Relaxed structures from a DFT study of interstitial Ta in Sb2Se3 (Pnma)

They can include metastable forms and reference structures, such as a clean host or a free molecule. Learned potentials proposed many of the starting structures, and made any amorphous part.

A periodic cell (Sb24Se36Ta, charge +5), relaxed in r2SCAN+rVV10 with forces of up to 0.13 eV/Å left:
61
Lattice="0 0 -11.609 0 -11.9659 0 -12.0115 0 0" pbc="T T T"
Sb -4.298 -0.945 -11.282
Sb -4.207 -8.929 -11.057
Se -10.569 -1.062 -11.059
Se -10.517 -8.959 -11.015
Se -10.507 -5.115 -11.008
Sb -4.187 -4.934 -11.048
Se -6.644 -8.874 -10.081
Se -6.616 -5.037 -10.067
Se -6.613 -0.955 -10.081
Sb -11.778 -10.975 -9.758
Sb -11.786 -3.087 -9.763
Sb -11.777 -7.028 -9.632
Se -3.458 -10.933 -9.361
Se -3.444 -2.949 -9.365
Se -3.462 -6.955 -9.253
Se -9.426 -10.938 -8.367
Se -9.424 -3.109 -8.366
Se -9.485 -7.026 -8.164
Sb -5.623 -2.973 -7.857
Sb -5.621 -10.87 -7.85
Sb -5.614 -6.919 -7.55
Se -0.648 -1.025 -7.543
Se -0.571 -9.046 -7.336
Se -0.561 -4.966 -7.331
Sb -10.175 -1.044 -7.01
Sb -10.189 -8.951 -6.362
Sb -10.173 -5.115 -6.356
Se -4.489 -0.936 -6.413
Se -4.506 -8.989 -6.308
Se -4.505 -4.843 -6.317
Sb -1.647 -7.004 -5.458
Sb -1.689 -11.031 -5.354
Sb -1.656 -2.98 -5.362
Se -7.77 -11.209 -5.127
Se -7.511 -6.952 -5.104
Se -7.729 -2.795 -5.136
Se -11.223 -7.021 -4.474
Se -11.175 -11.019 -4.343
Se -11.155 -2.98 -4.347
Ta -9.541 -0.996 -4.217
Sb -6.146 -0.991 -4.032
Se -2.366 -9.025 -3.64
Sb -6.419 -8.878 -3.583
Sb -6.462 -4.985 -3.632
Se -2.338 -4.979 -3.64
Se -2.398 -1.022 -3.568
Se -8.648 -8.971 -2.176
Se -8.646 -4.922 -2.158
Se -8.486 -1.002 -2.064
Sb -0.26 -8.939 -1.934
Sb -0.245 -5.021 -1.924
Sb -0.282 -0.991 -1.805
Se -5.479 -6.963 -1.718
Se -5.4 -10.895 -1.435
Se -5.382 -3.009 -1.407
Se -1.549 -10.9 -0.652
Se -1.566 -6.969 -0.706
Se -1.539 -3.029 -0.652
Sb -7.867 -6.949 -0.515
Sb -7.686 -10.762 -0.172
Sb -7.664 -3.131 -0.146

A periodic cell (Sb24Se36Ta, charge +2, atomic moments summing to 0.6 μB), relaxed in r2SCAN+rVV10 with forces of up to 0.11 eV/Å left:
61
Lattice="0 0 -11.609 0 -11.9659 0 -12.0115 0 0" pbc="T T T"
Sb -4.198 -9.003 -11.262
Sb -4.237 -4.987 -11.254
Sb -4.24 -1.016 -11.238
Se -10.52 -1.061 -10.969
Se -10.624 -4.998 -10.901
Se -10.293 -9.033 -10.536
Se -6.572 -9.004 -10.179
Se -6.612 -4.975 -10.174
Se -6.602 -1.08 -10.136
Sb -11.885 -2.992 -9.777
Sb -11.773 -11.092 -9.565
Se -3.445 -11.004 -9.423
Se -3.441 -7.002 -9.435
Se -3.416 -3.013 -9.38
Sb -11.788 -6.968 -9.342
Se -9.631 -11.046 -7.993
Sb -5.694 -11.044 -8
Sb -5.677 -6.923 -7.972
Se -9.645 -2.999 -8.005
Se -9.587 -6.96 -7.916
Sb -5.56 -2.975 -7.848
Se -0.738 -9.01 -7.274
Se -0.708 -5.013 -7.254
Se -0.752 -0.969 -7.155
Se -4.573 -8.981 -6.614
Se -4.473 -5.027 -6.464
Se -4.486 -0.939 -6.453
Sb -10.389 -8.995 -6.158
Sb -10.313 -4.892 -6.196
Sb -10.317 -1.109 -6.243
Sb -1.958 -6.832 -5.494
Se -7.624 -11.058 -5.319
Sb -1.868 -11.083 -5.338
Se -7.585 -7.05 -5.268
Sb -1.893 -2.951 -5.264
Se -7.538 -3.077 -5.232
Sb -6.224 -9.07 -4.31
Se -11.479 -3.018 -4.294
Se -11.706 -7.205 -4.192
Se -11.592 -10.805 -4.012
Sb -6.348 -5.061 -3.874
Sb -6.418 -1.054 -3.892
Se -3.006 -8.851 -3.68
Se -2.579 -4.976 -3.515
Se -2.566 -1.04 -3.465
Ta -0.917 -9.133 -2.486
Se -8.334 -9.062 -2.269
Se -8.53 -5.047 -2.314
Se -8.582 -1.017 -2.303
Sb -0.367 -4.973 -1.958
Sb -0.297 -1.051 -1.941
Se -5.215 -6.965 -1.56
Se -5.377 -3.018 -1.601
Se -5.314 -11.031 -1.519
Sb -10.667 -7.986 -1.287
Se -1.395 -10.859 -0.762
Se -1.351 -7.225 -0.729
Sb -7.772 -3.05 -0.576
Se -1.587 -2.987 -0.595
Sb -7.686 -11.039 -0.474
Sb -7.592 -7.004 -0.515

A periodic cell (Sb24Se36Ta, atomic moments summing to 0.6 μB), relaxed in r2SCAN+rVV10 with forces of up to 0.16 eV/Å left:
61
Lattice="0 0 -11.609 0 -11.9659 0 -12.0115 0 0" pbc="T T T"
Sb -4.276 -9.1 -11.074
Sb -4.274 -4.924 -11.105
Sb -4.313 -1.039 -11.147
Se -10.529 -1.054 -10.982
Se -10.59 -9.021 -10.931
Se -10.59 -5.055 -10.935
Se -6.724 -1.012 -10.076
Se -6.682 -9.099 -10.032
Se -6.661 -4.949 -10.016
Sb -11.741 -11.048 -9.609
Sb -11.87 -7.025 -9.614
Sb -11.74 -3.011 -9.598
Se -3.51 -11.025 -9.259
Se -3.506 -7.028 -9.329
Se -3.522 -2.988 -9.285
Se -9.561 -11.01 -8.067
Se -9.672 -7.011 -8.129
Se -9.561 -3 -8.069
Sb -5.775 -7.01 -7.971
Sb -5.751 -11.027 -7.79
Sb -5.779 -2.966 -7.843
Se -0.722 -9.017 -7.291
Se -0.704 -4.981 -7.299
Se -0.681 -1.012 -7.254
Se -4.488 -5.024 -6.576
Se -4.499 -8.966 -6.507
Se -4.539 -1.026 -6.397
Sb -10.322 -8.984 -6.275
Sb -10.316 -5.017 -6.27
Sb -10.3 -1.01 -6.233
Se -7.705 -7.145 -5.65
Sb -1.735 -6.99 -5.368
Sb -1.802 -10.968 -5.307
Sb -1.796 -2.984 -5.311
Se -7.604 -3.127 -5.179
Se -7.547 -10.982 -5.09
Se -11.409 -10.99 -4.288
Se -11.365 -6.999 -4.332
Se -11.403 -3.019 -4.307
Sb -5.566 -4.544 -4.164
Sb -5.513 -9.5 -4.097
Sb -6.361 -1.113 -4.022
Se -2.434 -8.945 -3.519
Se -2.46 -5.029 -3.531
Se -2.554 -1.011 -3.508
Ta -6.975 -7.003 -3.403
Se -8.543 -1.084 -2.263
Se -8.582 -8.751 -2.225
Se -8.491 -5.224 -2.212
Sb -0.366 -0.979 -1.973
Sb -0.253 -8.948 -1.906
Sb -0.305 -4.976 -1.914
Se -5.385 -11.032 -1.439
Se -5.432 -7.02 -1.297
Se -5.351 -2.99 -1.326
Se -1.576 -6.966 -0.656
Sb -7.808 -11.006 -0.568
Se -1.559 -10.935 -0.629
Se -1.574 -2.982 -0.62
Sb -7.786 -3.013 -0.446
Sb -7.915 -7.03 -0.215

A periodic cell (Sb24Se36Ta, atomic moments summing to 0.6 μB), relaxed in r2SCAN+rVV10 with forces of up to 0.16 eV/Å left:
61
Lattice="0 0 -11.609 0 -11.9659 0 -12.0115 0 0" pbc="T T T"
Sb -3.977 -0.817 -11.399
Sb -4.14 -8.84 -11.125
Sb -4.269 -4.767 -11.082
Se -10.638 -1.055 -11.056
Se -10.477 -9.05 -11.014
Se -10.477 -5.031 -10.989
Se -6.569 -8.896 -10.182
Se -6.679 -4.974 -10.128
Se -7.33 -1 -9.83
Sb -11.821 -11.015 -9.71
Sb -11.745 -3.063 -9.655
Sb -11.652 -7.035 -9.638
Se -3.303 -10.908 -9.323
Se -3.422 -6.899 -9.317
Se -3.586 -2.858 -9.185
Ta -5.189 -0.603 -8.877
Se -9.651 -11.014 -8.114
Se -9.473 -7.022 -8.09
Se -9.565 -3.032 -8.093
Sb -5.566 -6.961 -7.697
Sb -6.577 -10.309 -7.571
Sb -5.787 -3.123 -7.43
Se -0.645 -9.001 -7.336
Se -0.645 -5.012 -7.345
Se -0.679 -1.023 -7.327
Se -4.517 -9.022 -6.471
Se -4.432 -1.141 -6.405
Sb -10.271 -9.006 -6.302
Sb -10.294 -5.034 -6.277
Sb -10.298 -1.057 -6.298
Se -4.357 -5.177 -6.194
Sb -1.738 -10.932 -5.365
Sb -1.749 -6.957 -5.352
Sb -1.744 -2.967 -5.391
Se -7.505 -11.047 -5.118
Se -7.517 -6.99 -5.079
Se -7.538 -3.003 -5.11
Se -11.325 -6.99 -4.399
Se -11.366 -10.994 -4.342
Se -11.35 -3.015 -4.347
Sb -6.248 -8.951 -3.806
Sb -6.243 -5.055 -3.79
Sb -6.299 -1.065 -3.738
Se -2.429 -8.942 -3.555
Se -2.509 -1.007 -3.585
Se -2.445 -5.006 -3.539
Se -8.447 -9.008 -2.253
Se -8.487 -4.961 -2.267
Se -8.498 -0.986 -2.239
Sb -0.2 -8.882 -1.983
Sb -0.269 -4.982 -1.987
Sb -0.333 -0.99 -2.011
Se -5.299 -6.948 -1.53
Se -5.294 -10.977 -1.418
Se -5.35 -2.884 -1.315
Se -1.479 -10.854 -0.761
Se -1.541 -3.026 -0.688
Se -1.496 -6.958 -0.627
Sb -7.692 -6.954 -0.453
Sb -7.722 -10.943 -0.416
Sb -7.805 -3.049 -0.409

A periodic cell (Sb24Se36Ta, charge -1), relaxed in r2SCAN+rVV10 with forces of up to 0.12 eV/Å left:
61
Lattice="0 0 -11.609 0 -11.9659 0 -12.0115 0 0" pbc="T T T"
Sb -4.242 -4.975 -11.275
Sb -4.189 -9 -11.25
Sb -4.204 -0.932 -11.221
Se -10.489 -9.011 -10.908
Se -10.574 -4.999 -10.887
Se -10.525 -0.942 -10.856
Se -6.64 -8.945 -10.179
Se -6.633 -4.976 -10.239
Se -6.641 -0.998 -10.162
Sb -12.005 -10.947 -9.689
Sb -11.831 -6.997 -9.606
Sb -11.844 -3.015 -9.526
Se -3.544 -10.944 -9.367
Se -3.464 -6.943 -9.43
Se -3.489 -2.996 -9.425
Se -9.627 -10.938 -8.135
Se -9.575 -6.981 -8.114
Se -9.556 -2.968 -8.112
Sb -5.77 -10.935 -7.895
Sb -5.665 -6.898 -7.878
Sb -5.691 -2.981 -7.891
Se -0.738 -4.968 -7.282
Se -0.755 -8.985 -7.159
Se -0.725 -0.923 -7.224
Se -4.514 -8.881 -6.562
Se -4.523 -0.997 -6.567
Se -4.479 -4.931 -6.48
Sb -10.305 -8.951 -6.35
Sb -10.326 -4.954 -6.257
Sb -10.307 -0.994 -6.328
Se -7.42 -11.001 -5.28
Sb -1.77 -2.955 -5.312
Sb -2.121 -10.957 -5.241
Sb -1.766 -7.054 -5.238
Se -7.538 -7.014 -5.242
Se -7.545 -3.004 -5.24
Se -11.343 -2.988 -4.453
Se -11.349 -6.917 -4.362
Se -10.706 -10.969 -4.027
Sb -6.214 -8.985 -4.009
Sb -6.234 -1.049 -3.975
Sb -6.353 -5.01 -3.873
Se -2.463 -4.928 -3.496
Se -2.575 -9.058 -3.372
Se -2.49 -0.895 -3.374
Ta -0.723 -10.934 -2.786
Se -8.406 -8.976 -2.328
Se -8.56 -4.975 -2.332
Se -8.426 -0.987 -2.313
Sb -0.302 -4.892 -1.774
Sb -11.431 -8.422 -1.73
Sb -11.506 -1.453 -1.664
Se -5.344 -6.964 -1.593
Se -5.348 -2.966 -1.591
Se -5.302 -10.952 -1.53
Se -1.467 -6.969 -0.624
Se -1.514 -2.868 -0.552
Sb -7.689 -10.957 -0.48
Sb -7.729 -6.986 -0.531
Sb -7.732 -2.998 -0.545
Se -1.63 -10.835 -0.371

A periodic cell (Sb48Se72Ta, charge -1), relaxed in r2SCAN+rVV10:
121
Lattice="0 11.9659 11.609 0 11.9659 -11.609 -12.0115 0 11.609" pbc="T T T"
Se -0.668 10.939 -7.274
Se -0.725 14.955 -7.259
Sb -1.766 8.944 -5.371
Sb -1.767 12.947 -5.322
Sb -6.329 11.005 -3.79
Se -2.55 6.966 -3.543
Se -2.497 10.921 -3.533
Se -2.527 14.957 -3.522
Se -8.542 10.954 -2.258
Sb -0.279 2.991 -1.957
Sb -0.373 6.982 -2.003
Sb -0.301 10.924 -1.979
Sb -0.308 14.953 -1.996
Sb -0.292 18.981 -1.979
Se -5.346 8.973 -1.52
Se -5.376 13.026 -1.43
Se -5.362 16.883 -1.406
Se -1.486 12.909 -0.663
Se -1.483 17.005 -0.663
Se -1.55 4.982 -0.649
Se -1.53 8.967 -0.612
Se -1.53 20.944 -0.615
Sb -7.782 12.901 -0.49
Sb -7.717 8.948 -0.412
Sb -4.254 7.013 0.493
Sb -4.252 11.102 0.505
Sb -4.25 18.829 0.493
Se -10.503 10.997 0.642
Sb -3.919 14.96 0.582
Se -6.678 10.948 1.402
Se -6.631 7.023 1.533
Se -7.358 14.947 1.82
Sb -11.804 12.946 1.951
Se -3.472 5.011 2.286
Se -3.476 9.062 2.294
Se -3.468 20.873 2.294
Se -3.492 13.052 2.428
Se -3.479 16.837 2.427
Ta -5.326 14.96 3.037
Se -9.478 8.974 3.552
Se -9.627 12.952 3.568
Se -9.631 16.954 3.565
Sb -5.661 5.01 3.828
Sb -5.623 9.013 3.908
Sb -5.616 20.923 3.896
Sb -6.523 12.458 4.153
Sb -6.535 17.461 4.153
Se -0.656 7.006 4.339
Se -0.64 10.984 4.289
Se -0.659 14.958 4.314
Se -0.646 18.923 4.274
Se -4.486 3.002 5.187
Se -4.457 6.973 5.211
Se -4.493 11.038 5.199
Se -4.5 18.89 5.181
Se -4.462 22.956 5.218
Sb -10.275 10.929 5.34
Sb -10.261 18.982 5.338
Sb -10.291 6.936 5.364
Sb -10.35 14.958 5.38
Se -4.336 14.954 5.441
Sb -1.752 9.001 6.242
Sb -1.801 13.008 6.233
Sb -1.791 16.905 6.24
Sb -1.764 4.998 6.285
Se -7.548 0.992 6.429
Se -7.544 4.982 6.424
Se -7.501 8.944 6.505
Se -7.507 20.957 6.502
Se -7.491 13.025 6.57
Se -7.5 16.86 6.561
Se -11.367 4.985 7.29
Se -11.387 8.92 7.272
Se -11.387 12.947 7.32
Se -11.385 16.964 7.322
Sb -5.911 14.949 7.64
Sb -6.385 2.98 7.792
Sb -6.328 6.922 7.811
Sb -6.261 10.879 7.891
Sb -6.277 19.019 7.893
Se -2.485 7.022 8.077
Se -2.544 10.993 8.066
Se -2.458 14.956 8.097
Se -8.557 3.004 9.346
Se -8.378 14.955 9.348
Se -8.496 18.899 9.347
Se -8.531 6.983 9.361
Se -8.48 10.99 9.359
Sb -0.371 10.963 9.613
Se -5.324 8.956 10.119
Se -5.286 12.918 10.191
Se -5.295 16.996 10.196
Se -1.541 12.971 10.971
Sb -7.777 5.028 11.128
Sb -7.72 13.006 11.126
Sb -7.73 16.89 11.13
Sb -7.701 8.98 11.213
Sb -4.236 10.952 12.106
Sb -4.245 14.966 12.078
Se -10.628 2.994 12.249
Se -10.456 10.954 12.245
Se -10.483 14.951 12.211
Se -10.449 18.956 12.247
Se -10.503 6.945 12.252
Se -6.662 6.988 13.03
Se -6.622 10.933 13.132
Se -6.625 14.957 13.128
Sb -11.811 5.009 13.557
Sb -11.658 8.981 13.605
Sb -11.667 12.963 13.569
Sb -11.663 16.953 13.571
Sb -11.657 20.933 13.608
Se -3.465 12.948 13.901
Se -9.475 8.969 15.162
Se -9.499 12.981 15.154
Se -9.495 16.932 15.153
Sb -5.655 12.963 15.441
Sb -10.285 11.009 16.975
Sb -10.284 14.954 16.986
Se -11.378 9.025 18.883
Se -11.375 12.967 18.902

A periodic cell (Sb24Se36Ta, atomic moments summing to 0.5 μB), relaxed in r2SCAN+rVV10 with forces of up to 0.15 eV/Å left:
61
Lattice="0 0 -11.609 0 -11.9659 0 -12.0115 0 0" pbc="T T T"
Sb -4.197 -8.981 -11.254
Sb -4.249 -4.961 -11.272
Sb -4.238 -0.955 -11.229
Se -10.456 -8.976 -10.902
Se -10.548 -4.987 -10.887
Se -10.554 -0.97 -10.828
Se -6.633 -8.942 -10.171
Se -6.637 -4.968 -10.246
Se -6.647 -0.976 -10.171
Sb -11.933 -10.918 -9.582
Sb -11.809 -6.975 -9.626
Sb -11.875 -3.032 -9.552
Se -3.49 -10.946 -9.404
Se -3.443 -6.931 -9.44
Se -3.497 -2.979 -9.428
Se -9.603 -10.921 -8.139
Se -9.596 -6.994 -8.094
Se -9.593 -2.978 -8.097
Sb -5.698 -10.913 -7.874
Sb -5.641 -6.891 -7.891
Sb -5.698 -2.982 -7.872
Se -0.705 -0.92 -7.284
Se -0.733 -5.009 -7.243
Se -0.727 -8.984 -7.123
Se -4.516 -1.005 -6.555
Se -4.49 -8.855 -6.539
Se -4.465 -4.917 -6.477
Sb -10.273 -8.95 -6.307
Sb -10.296 -0.994 -6.33
Sb -10.309 -4.942 -6.234
Sb -1.771 -3.017 -5.358
Se -7.448 -10.991 -5.314
Sb -2.122 -10.974 -5.312
Se -7.535 -7.001 -5.277
Se -7.551 -2.993 -5.251
Sb -1.726 -7.051 -5.207
Se -11.345 -2.967 -4.48
Se -11.324 -6.942 -4.276
Se -10.728 -10.99 -3.992
Sb -6.279 -8.978 -3.995
Sb -6.271 -1.028 -3.97
Sb -6.374 -5.004 -3.883
Se -2.457 -4.907 -3.489
Se -2.528 -9.109 -3.384
Se -2.507 -0.953 -3.407
Ta -0.787 -11.074 -2.821
Se -8.463 -8.943 -2.322
Se -8.561 -4.971 -2.317
Se -8.45 -0.981 -2.308
Sb -0.269 -4.848 -1.835
Sb -11.594 -8.573 -1.706
Se -5.325 -10.937 -1.554
Se -5.338 -6.955 -1.606
Se -5.363 -2.956 -1.591
Sb -11.521 -1.517 -1.641
Se -1.452 -6.942 -0.67
Sb -7.696 -10.943 -0.485
Sb -7.7 -6.978 -0.506
Sb -7.745 -2.991 -0.542
Se -1.539 -2.897 -0.541
Se -1.547 -10.667 -0.397

A periodic cell (Sb24Se36Ta, atomic moments summing to 1.7 μB), relaxed in r2SCAN+rVV10 with forces of up to 0.11 eV/Å left:
61
Lattice="0 0 -11.609 0 -11.9659 0 -12.0115 0 0" pbc="T T T"
Sb -4.256 -4.937 -11.253
Sb -4.219 -8.965 -11.235
Sb -4.26 -0.942 -11.221
Se -10.445 -8.968 -10.896
Se -10.523 -4.997 -10.946
Se -10.508 -0.984 -10.814
Se -6.648 -8.917 -10.171
Se -6.634 -4.95 -10.194
Se -6.659 -0.966 -10.164
Sb -11.76 -6.956 -9.593
Sb -11.841 -10.935 -9.492
Sb -11.811 -3.038 -9.529
Se -3.534 -10.926 -9.384
Se -3.449 -6.925 -9.426
Se -3.484 -2.955 -9.415
Se -9.536 -10.934 -8.097
Se -9.559 -6.991 -8.078
Se -9.535 -3.024 -8.104
Sb -5.751 -10.893 -7.887
Sb -5.644 -6.878 -7.897
Sb -5.677 -2.953 -7.87
Se -0.699 -5.027 -7.27
Se -0.652 -0.958 -7.348
Se -0.682 -8.974 -7.176
Se -4.515 -8.885 -6.533
Se -4.472 -4.908 -6.485
Se -4.531 -0.937 -6.534
Sb -10.279 -4.985 -6.272
Sb -10.275 -1.033 -6.284
Sb -10.259 -9.011 -6.222
Sb -2.09 -10.932 -5.55
Se -7.483 -10.973 -5.267
Sb -1.755 -3.042 -5.334
Se -7.535 -6.984 -5.247
Sb -1.743 -7.022 -5.154
Se -7.541 -2.981 -5.244
Se -11.333 -2.969 -4.46
Se -11.331 -6.979 -4.263
Se -10.924 -11.015 -4.185
Sb -6.273 -8.969 -3.973
Sb -6.27 -1.008 -3.971
Sb -6.356 -4.992 -3.881
Se -2.55 -0.899 -3.557
Se -2.577 -9.214 -3.508
Se -2.457 -4.92 -3.491
Ta -0.898 -11.118 -2.704
Se -8.47 -8.944 -2.322
Se -8.553 -4.947 -2.331
Se -8.472 -0.949 -2.316
Sb -0.24 -4.851 -1.774
Sb -11.6 -8.626 -1.699
Se -5.348 -6.935 -1.592
Se -5.363 -2.941 -1.571
Sb -11.523 -1.51 -1.62
Se -5.338 -10.922 -1.537
Se -1.445 -6.973 -0.692
Sb -7.766 -2.963 -0.562
Se -1.55 -2.914 -0.558
Sb -7.714 -10.934 -0.479
Sb -7.721 -6.959 -0.516
Se -1.551 -10.69 -0.34

A periodic cell (Sb48Se72Ta, atomic moments summing to 0.6 μB), relaxed in r2SCAN+rVV10:
121
Lattice="0 11.9659 11.609 0 11.9659 -11.609 -12.0115 0 11.609" pbc="T T T"
Se -0.659 10.942 -7.281
Se -0.655 14.962 -7.285
Sb -1.755 8.922 -5.359
Sb -1.74 12.962 -5.339
Sb -6.347 10.961 -3.838
Se -2.492 14.988 -3.55
Se -2.5 6.933 -3.546
Se -2.497 10.935 -3.549
Sb -0.279 10.886 -2.074
Sb -0.271 15.036 -2.076
Sb -0.356 2.962 -1.953
Sb -0.3 6.906 -1.989
Sb -0.292 19.006 -1.998
Se -5.204 12.942 -1.86
Se -5.333 9.055 -1.47
Se -5.298 16.827 -1.424
Se -1.486 8.913 -0.674
Se -1.373 12.969 -0.684
Se -1.479 17.012 -0.678
Se -1.542 4.962 -0.622
Sb -8.447 12.948 -0.61
Se -1.547 20.952 -0.62
Sb -7.695 9.002 -0.405
Sb -4.286 7.115 0.375
Sb -4.27 18.798 0.405
Ta -5.775 12.945 0.504
Sb -3.534 14.792 0.523
Sb -3.481 11.159 0.565
Se -10.551 10.937 0.674
Se -6.656 7.022 1.466
Se -6.837 11.005 1.666
Se -6.848 14.875 1.678
Sb -11.74 12.959 2.006
Se -3.493 5.029 2.231
Se -3.487 20.89 2.248
Se -3.525 9.038 2.276
Se -3.535 16.867 2.289
Se -3.366 12.98 2.478
Se -9.534 8.943 3.561
Se -9.531 12.953 3.565
Se -9.525 16.964 3.558
Sb -5.624 5.022 3.847
Sb -5.742 9.06 3.782
Sb -5.748 16.877 3.831
Sb -5.622 20.909 3.858
Se -0.649 7.018 4.335
Se -0.621 10.974 4.264
Sb -5.976 12.968 4.254
Se -0.628 14.942 4.273
Se -0.659 18.9 4.344
Se -4.46 2.995 5.178
Se -4.471 7.017 5.157
Se -4.516 10.977 5.206
Se -4.512 14.944 5.222
Se -4.466 18.895 5.162
Se -4.46 22.929 5.186
Sb -10.278 10.938 5.34
Sb -10.271 14.976 5.336
Sb -10.269 6.932 5.365
Sb -10.259 18.983 5.367
Sb -1.739 8.982 6.232
Sb -1.743 16.938 6.243
Sb -1.749 5.035 6.251
Sb -1.733 12.963 6.265
Se -7.516 0.985 6.394
Se -7.559 4.981 6.41
Se -7.551 20.905 6.405
Se -7.548 8.931 6.506
Se -7.541 16.954 6.492
Se -7.557 12.945 6.553
Se -11.368 4.928 7.275
Se -11.374 8.92 7.285
Se -11.372 12.957 7.321
Se -11.366 16.998 7.289
Sb -6.341 2.961 7.773
Sb -6.332 6.918 7.775
Sb -6.336 18.975 7.807
Sb -6.335 10.867 7.941
Sb -6.343 15.015 7.933
Se -2.495 7.022 8.058
Se -2.521 10.986 8.065
Se -2.522 14.929 8.069
Se -8.577 3.003 9.274
Se -8.586 22.897 9.264
Se -8.488 6.898 9.396
Se -8.536 10.95 9.401
Se -8.539 14.943 9.399
Se -8.51 18.975 9.389
Sb -0.362 10.973 9.658
Se -5.372 8.934 10.118
Se -5.379 12.945 10.136
Se -5.373 16.964 10.111
Se -1.56 12.956 11.016
Sb -7.668 4.908 11.23
Sb -7.765 8.897 11.163
Sb -7.764 16.966 11.168
Sb -7.719 12.933 11.267
Sb -4.252 10.927 12.1
Sb -4.245 14.981 12.103
Se -10.477 6.954 12.227
Se -10.467 10.951 12.213
Se -10.467 14.971 12.214
Se -10.47 18.959 12.231
Se -10.557 3.001 12.271
Se -6.654 6.916 13.082
Se -6.651 10.943 13.122
Se -6.647 14.957 13.115
Sb -11.72 5.022 13.602
Sb -11.65 8.981 13.575
Sb -11.652 12.962 13.573
Sb -11.654 16.946 13.568
Sb -11.727 20.897 13.606
Se -3.477 12.953 13.877
Se -9.478 8.963 15.132
Se -9.469 12.961 15.12
Se -9.487 16.947 15.134
Sb -5.661 12.965 15.442
Sb -10.257 10.976 16.934
Sb -10.264 14.942 16.939
Se -11.365 9.023 18.879
Se -11.35 12.956 18.88

A periodic cell (Sb24Se36Ta, charge +2, atomic moments summing to 0.5 μB), relaxed in r2SCAN+rVV10 with forces of up to 0.13 eV/Å left:
61
Lattice="0 0 -11.609 0 -11.9659 0 -12.0115 0 0" pbc="T T T"
Sb -4.273 -8.993 -11.253
Sb -4.27 -4.98 -11.228
Sb -4.301 -1.003 -11.208
Se -10.552 -1.063 -11.024
Se -10.584 -5.005 -10.898
Se -10.358 -9.004 -10.709
Se -6.659 -8.984 -10.16
Se -6.651 -4.974 -10.159
Se -6.667 -1.074 -10.113
Sb -11.827 -3.001 -9.734
Sb -11.734 -11.074 -9.528
Se -3.491 -10.991 -9.415
Sb -11.784 -7.024 -9.428
Se -3.464 -7.011 -9.431
Se -3.441 -3.006 -9.385
Se -9.54 -11.023 -8.104
Se -9.599 -2.967 -8.074
Sb -5.719 -11.036 -7.964
Se -9.556 -7.01 -7.99
Sb -5.682 -6.898 -7.942
Sb -5.566 -2.971 -7.806
Se -0.684 -9.033 -7.306
Se -0.668 -5.01 -7.296
Se -0.691 -0.924 -7.17
Se -4.564 -8.964 -6.594
Se -4.452 -5.014 -6.455
Se -4.476 -0.921 -6.456
Sb -10.238 -1.111 -6.31
Sb -10.314 -8.949 -6.247
Sb -10.296 -4.95 -6.173
Sb -1.813 -6.849 -5.49
Sb -1.823 -11.105 -5.259
Se -7.617 -11.036 -5.309
Se -7.583 -7.032 -5.278
Sb -1.82 -3.001 -5.318
Se -7.529 -3.042 -5.229
Se -11.416 -6.971 -4.415
Se -11.391 -3.002 -4.359
Sb -6.212 -9.043 -4.315
Sb -6.41 -1.027 -3.871
Se -11.658 -10.684 -3.801
Sb -6.36 -5.031 -3.843
Se -2.929 -8.884 -3.669
Se -2.471 -5.001 -3.546
Se -2.546 -1.107 -3.503
Se -8.4 -9.061 -2.268
Se -8.552 -5.025 -2.321
Se -8.595 -1.011 -2.304
Ta -1.1 -9.286 -2.141
Sb -0.272 -4.942 -1.916
Sb -0.297 -1.147 -1.92
Se -5.406 -3.018 -1.596
Se -5.389 -11.011 -1.495
Sb -10.741 -7.939 -1.518
Se -5.279 -6.962 -1.55
Se -1.452 -7.257 -0.658
Se -1.604 -11.108 -0.637
Se -1.597 -3.064 -0.585
Sb -7.805 -3.032 -0.576
Sb -7.635 -7.001 -0.482
Sb -7.751 -11.04 -0.425

A periodic cell (Sb24Se36Ta, atomic moments summing to 0.5 μB), relaxed in r2SCAN+rVV10 with forces of up to 0.11 eV/Å left:
61
Lattice="0 0 -11.609 0 -11.9659 0 -12.0115 0 0" pbc="T T T"
Sb -4.256 -9.028 -11.337
Sb -4.261 -5.007 -11.325
Sb -4.285 -1.019 -11.304
Se -10.403 -1.082 -10.844
Se -10.323 -8.961 -10.705
Se -10.43 -4.908 -10.736
Se -6.671 -9.014 -10.264
Se -6.645 -5.021 -10.267
Se -6.67 -1.083 -10.201
Se -3.529 -11.014 -9.476
Se -3.485 -7.038 -9.508
Sb -11.824 -2.977 -9.493
Se -3.48 -3.046 -9.451
Sb -11.782 -10.97 -9.416
Sb -11.785 -7.051 -9.348
Se -9.555 -10.969 -8.052
Sb -5.771 -10.984 -8.04
Sb -5.715 -6.988 -8.017
Sb -5.684 -2.982 -7.96
Se -9.561 -2.908 -7.972
Se -9.578 -6.994 -7.911
Se -0.69 -9.012 -7.38
Se -0.708 -4.996 -7.364
Se -0.699 -0.869 -7.263
Se -4.565 -8.989 -6.628
Se -4.527 -5.037 -6.579
Se -4.559 -0.952 -6.579
Sb -10.307 -1.024 -6.276
Sb -10.424 -8.883 -6.117
Sb -10.407 -4.927 -6.094
Se -7.612 -11.069 -5.358
Sb -1.975 -6.719 -5.409
Se -7.566 -7.059 -5.309
Se -7.51 -3.075 -5.298
Sb -2.055 -2.993 -5.207
Sb -1.929 -11.142 -5.077
Se -11.545 -2.947 -4.456
Se -11.54 -6.916 -4.403
Sb -6.275 -9.079 -4.236
Sb -6.224 -5.052 -4.009
Sb -6.308 -1.056 -4.044
Se -11.717 -10.626 -3.755
Se -2.986 -8.975 -3.577
Se -2.584 -4.965 -3.531
Se -2.62 -1.124 -3.437
Se -8.436 -9.07 -2.38
Se -8.476 -5.038 -2.417
Se -8.54 -1.034 -2.391
Ta -1.171 -9.417 -2.015
Se -5.374 -3.043 -1.676
Se -5.377 -11.046 -1.578
Se -5.286 -7.013 -1.648
Sb -11.501 -4.413 -1.584
Sb -11.707 -1.507 -1.551
Sb -10.938 -7.845 -1.45
Se -1.44 -7.298 -0.659
Se -1.579 -11.229 -0.562
Sb -7.769 -11.038 -0.554
Sb -7.668 -7.041 -0.606
Sb -7.784 -3.042 -0.645
Se -1.507 -3.081 -0.428
